Within HSE06+D3, Ag1 Au1 Te4 [P2/c] is found to have a formation energy of -0.1 eV per atom. rhombohedral BiFeO$_3$ was studied in revTPSS, where its elastic constant C33 equals 148 GPa, its elastic constant C44 equals 41.1 GPa and its elastic constant C66 equals 46.4 GPa. In experiments on it, the C44 is 40 GPa (by acoustic pump-probe spectroscopy, on a single crystal). cubic Laves phase LuFe$_2$ was studied in rVV10, where its magnetic moment equals 1.0 μB per atom. When it is measured, the saturation moment per atom is 0.99 μB (C15). CsCdInTe3 [C2/c] was studied in HSE06+D3 (remark: it relaxed far from the starting structure), where its volume equals 38 Å³ per atom. As measured, it has a volume of 39.58 Å³/atom (293 K, diffraction). Within G0W0@r²SCAN, β-SrCN$_2$ (r2SCAN-optimized structure) is found to have a calculated least direct gap of 6.49 eV. As1 Ce1 Rh1 [Pnma] was studied in RPBE, where its formation energy equals -1.1 eV per atom. hexagonal Mn$_5$Si$_3$ was studied in PBEsol (remark: in its own antiferromagnetic order), where its magnetic moment equals 0.0 μB per atom. Within MS2, Ni31 Si12 [P321] is found to have a spin moment of Ni of 0.00 μB. ferberite (FeWO4) [P2/c] was studied in r²SCAN+D4, where its spin moment of Fe equals 3.40 μB. Measurements on it find an ordered moment of 4.75 μB (for Fe, 30 K, neutron powder diffraction). Within PBE0, Ba4 Cl2 Ge3 S9 [P6$_3$] is found to have a volume of 29 Å³ per atom. In the lab, it shows a volume of 27.96 Å³/atom (293 K, diffraction). Within r²SCAN+rVV10, TlSe-type TlS is found to have a formation energy of -0.3 eV per atom. As measured, TlS (I4/mcm) has a formation enthalpy of -52.72 kJ/mol (298 K). La$_2$Hf$_2$O$_7$ pyrochlore was studied in r²SCAN+D4, where its volume equals 14 Å³ per atom.